DFT results

1. InBPAs (space group Pmm2): PBEsol+D3(BJ) near-Fermi-level density of states (DOS, window half-width ≈ 0.2 eV) 0.100 states/eV per atom
2. La2FeAlO6 (space group P4/mmm), at 10 GPa: GGA-PBEsol near-Fermi-level density of states (DOS, window half-width ≈ 0.2 eV) 0.241 states/eV per atom, electron spin polarization in an energy window around E_F -57.42 %
3. PdCu5Sn2 (space group Pm), +0.5% uniaxial strain along [100]: LAK near-Fermi-level density of states (DOS, window half-width ≈ 0.2 eV) 0.284 states/eV per atom
4. Hf2CSi (space group Pmmn, No. 59): LAK near-Fermi-level density of states (DOS, window half-width ≈ 0.2 eV) 0.202 states/eV per atom
5. GePbCSn (space group P3m1, No. 156): r²SCAN near-Fermi-level density of states (DOS, window half-width ≈ 0.2 eV) 0.530 states/eV per atom, mean Fermi velocity ⟨v_F⟩ 6.354 10⁵ m/s
6. PbSiAs2 (space group R3m, No. 160): SCAN near-Fermi-level density of states (DOS, window half-width ≈ 0.2 eV) 0.449 states/eV per atom
7. FeCo2Pt (space group Pmm2, No. 25): GGA-PBEsol near-Fermi-level density of states (DOS, window half-width ≈ 0.2 eV) 0.912 states/eV per atom, electron spin polarization in an energy window around E_F -56.76 %, largest local magnetic moment (spin contribution) 2.698 μ_B
8. Zr2MoN3 (space group P-3m1, No. 164), ε_[0001] = -0.8%, uniaxial: DFT-LDA near-Fermi-level density of states (DOS, window half-width ≈ 0.2 eV) 0.500 states/eV per atom
9. PdNi3Ge2Si2 (space group Pm, No. 6): DFT-LDA near-Fermi-level density of states (DOS, window half-width ≈ 0.2 eV) 0.284 states/eV per atom
10. TaSi3C3Sn (space group Pmm2), on the lattice of GeSi3C3Sn: GGA-PBEsol near-Fermi-level density of states (DOS, window half-width ≈ 0.2 eV) 0.232 states/eV per atom
11. PbSi3C3Sn (space group R3m, No. 160): vdW-DF-cx near-Fermi-level density of states (DOS, window half-width ≈ 0.2 eV) 0.229 states/eV per atom
12. Cu: GGA-PBE near-Fermi-level density of states (DOS, window half-width ≈ 0.2 eV) 0.308 states/eV per atom, mean Fermi velocity ⟨v_F⟩ 10.77 10⁵ m/s, isotropic shear modulus μ (Hill approximation) 51.20 GPa, Young's modulus (Voigt–Reuss–Hill average) 137.0 GPa, second-order elastic constant C11 176.4 GPa, second-order elastic constant C12 123.1 GPa; vs experiment: shear modulus 45 GPa (291 K), Young's modulus 130 GPa (fcc, 298 K), C11 168.3 GPa (fcc), C12 121.4 GPa (single crystal, 300 K)